Simulation summary

With PBE+D3(BJ), we obtain for ZrSSe (space group C2/m) a cell volume per atom of 23 Å3/atom.
With PW91, we obtain for Co5Cu3 (space group P-6m2) (lattice parameters set to Co5Pd3 values) a DOS near EF (about ±0.2 eV) of 0.873 states/eV per atom, a DOS spin polarization near EF of -62.82 % and a max. atomic spin moment ms of 1.753 Bohr magnetons.
Calculations on ThNi2Si2 (space group I4/mmm) with PET-OMat-S (machine-learned potential) yield a cell volume per atom of 16 Å3/atom. As measured, it has a volume of 15.87 Å³/atom (diffraction).
With LDA, we obtain for ordered Ba0.5Sr0.5ZrO3 (space group Fm-3m) a formation energy per atom of -3.6 eV/atom.
With LDA, we obtain for TaSbSe5 (space group Pm) (pressure: 12 GPa) a density of 8.047 g cm⁻³, an average nearest-neighbor distance of 2.476 Å and an avg. 1NN shell distance (Se site) of 2.637 Å.
Calculations on Ge2Pb5C5 (space group P3m1) with r2SCAN yield a DOS near EF (about ±0.4 eV) of 0.347 states/eV per atom.
With PBEsol, we obtain for Rb5Cl3Br2 (space group Immm) (remark: doubtful) a mh* (harmonic average over directions) of 1.899 m0.
Calculations on CsKNO8I (space group I-4m2) with PET-MAD-S 1.6 (machine-learned potential) yield a cell volume per atom of 18 Å3/atom.
With HSE06, we obtain for a nanosheet of GeSb2Se4 a calculated minimum direct energy gap of 0.632 eV.
With PET-OMAD-S (machine-learned potential), we obtain for tetragonal dimolybdenum nitride ((001)-plane biaxial strain: +2.4%) a strain energy Es of 19.66 meV atom⁻¹ and an average in-plane stress (tensile positive) of 11.03 GPa.
Calculations on half-Heusler TiCoSb (space group F-43m) (-2.4% uniaxial strain along [110]) with PBEsol yield a strain energy Es of 6.060 meV atom⁻¹ and a uniaxial stress (tension positive) of -4.904 GPa.
Calculations on HfSnSSe3 (space group P3m1) with PET-OMat-S+D3(BJ) (machine-learned potential) yield a modulus of rigidity (Hill average) of 24.92 GPa, a VRH Young's modulus of 61.64 GPa, an elastic stiffness constant C11 of 121.3 GPa, an elastic stiffness constant C12 of 31.90 GPa, an elastic stiffness constant C13 of 12.81 GPa and an elastic stiffness constant C33 of 43.38 GPa.
With PBEsol, we obtain for Co5Pd2 (space group C2/m) (+3% biaxial strain in the (100) plane) a longest Co bond length in the first coordination shell of 2.895 Å and a strain along the (100) plane normal of -2.219 %.
With PET-OMat-S (machine-learned potential), we obtain for Al2NP (space group R-3m) a cell volume per atom of 12 Å3/atom.
Calculations on LaMn2Si2 (space group I4/mmm) (-3% biaxial strain in the (001) plane) with PBEsol yield a cell volume per atom of 16 Å3/atom. When unstrained LaMn2Si2 (I4/mmm) is measured, the volume is 18.03 Å³/atom (diffraction).
With HSE06, we obtain for GeSiS4 (space group I-4) (+1.2% uniaxial strain along [110]) a calculated energy band gap of 3.6 eV.
With PBE, we obtain for SnWO5 (space group Pmn2_1) (under uniaxial strain of +2.4% in the [001] direction, other dimensions fixed) an average nearest-neighbor distance of 1.909 Å, a shortest W–neighbor distance in the first coordination shell of 1.796 Å and a longest W bond length in the first coordination shell of 2.126 Å.
With MACE-MPA-0 (machine-learned potential), we obtain for ordered LiTa0.5Nb0.5O3 (space group R3) ((0001) in-plane biaxial strain of +1.5%, no out-of-plane cell relaxation) a strain energy Es of 3.658 meV atom⁻¹ and an average in-plane stress (tensile positive) of 3.417 GPa.
With PBE, we obtain for NbMo (space group Cmmm) (at 4 GPa) a lattice parameter a of 3.209 Å, a lattice constant b of 4.564 Å, a c-axis length of 4.503 Å, a density of 9.510 g cm⁻³, an average nearest-neighbor distance of 2.765 Å and a shortest Nb–neighbor distance in the first coordination shell of 2.765 Å.
Calculations on manganese distannide (space group I4/mcm) ((100) in-plane biaxial strain of -2.25%, no out-of-plane cell relaxation) with PBEsol yield a magnetic moment per atom of 0.6 μB/atom.
Calculations on La3Ir8Ag (space group R3m) ((0001)-plane biaxial strain: +1.5%) with PBEsol yield a DOS near EF (about ±0.4 eV) of 0.778 states/eV per atom, a strain energy Es of 8.591 meV atom⁻¹ and an average in-plane stress (tensile positive) of 4.978 GPa.
With HSE06, we obtain for Ga6N5As (space group Cm) a calculated energy band gap of 0.0 eV.
Calculations on ordered Si0.5Ge0.5 (space group Cm) (strained +1.5% in shear between [001] and [010]) with GFN1-xTB (tight binding) yield a calculated minimum direct energy gap of 0.463 eV.
Calculations on L10 CoNi with PBEsol yield a cell volume per atom of 10 Å3/atom.